Calculated properties

SrPbZr2O6 (P4/mmm, tetragonal)
functional: r2SCAN
calculated band gap Eg: 3.58 eV

WVS2Se2 (P3m1, trigonal), +1.2% biaxial strain in the (0001) plane
functional: rev-vdW-DF2
relative change in the (0001) interplanar spacing: -0.500 %

Cs2SiCl2F4 (I4/mmm, tetragonal), +1% biaxial strain in the (110) plane, other dimensions held
functional: PBEsol
calculated band gap Eg: 5.41 eV

Re3S5Se, two-dimensional (2D) nanosheet
functional: PBE
remark: doubtful
E_vac − EF: 4.04 eV

In2NP (P-6m2, hexagonal)
functional: PET-OMAD-S (machine-learned potential)
remark: doubtful: it includes the strain energy of another functional's geometry
formation energy per atom: 0.73 eV atom⁻¹

Pb3GeSe4 (Cm), at 3 GPa
functional: rev-vdW-DF2
effective mass of electrons: 0.17 m_e

CuBiOTe (P4/nmm, tetragonal), +0.5% biaxial strain in the (001) plane
functional: PBE
volume: 20.2 Å3/atom

ordered MoSi0.5Ge1.5 (Pm, monoclinic), +2% biaxial strain in the (001) plane
functional: r2SCAN
longest Si bond length in the first coordination shell: 3.067 Å
relative change in the (001) interplanar spacing: -0.929 %

NaLaHfTiO6 (F-43m, cubic)
functional: PBEsol
effective mass of electrons: 0.60 m_e

Ti2Nb3Mo3 (Pmm2, orthorhombic), +1.2% biaxial strain in the (010) plane
functional: r2SCAN
lattice constant a: 4.494 Å
unit cell dimension b: 4.579 Å
unit-cell edge length c: 6.527 Å
mass density: 8.188 g/cc
mean nearest-neighbour distance: 2.762 Å
shortest Nb–neighbor distance in the first coordination shell: 2.736 Å

ordered W0.5Mo0.5S1.5Se0.5 (P3m1, trigonal), -3% biaxial strain in the (0001) plane
functional: PBE+D3(BJ)
volume: 17.1 Å3/atom

NaNCO (R3m, rhombohedral)
functional: PET-OMAD-S (machine-learned potential)
volume: 14.3 Å3/atom
experiment: volume = 13.93 Å³/atom (diffraction)

TiSiC2 (P3m1, trigonal), -0.5% biaxial strain in the (11-20) plane
functional: MACE-MPA-0+D3(BJ) (machine-learned potential)
energy difference ΔE with respect to the unstrained lattice: 0.558 meV/atom
average in-plane stress (tensile positive): -1.577 GPa

In2CO3 (P63/mcm)
functional: PBEsol
D(E) averaged from about 0.4 eV below to about 0.4 eV above EF: 0.079 states/eV per atom

YSc2N3 (Cmcm, orthorhombic), -2.25% uniaxial strain along [010], other dimensions held
functional: LDA
calculated Eg^dir: 0.399 eV

α-PbO2-type zinc fluoride
functional: PBE
remark: doubtful
hole conductivity effective mass (directional harmonic mean): 3.592 m_e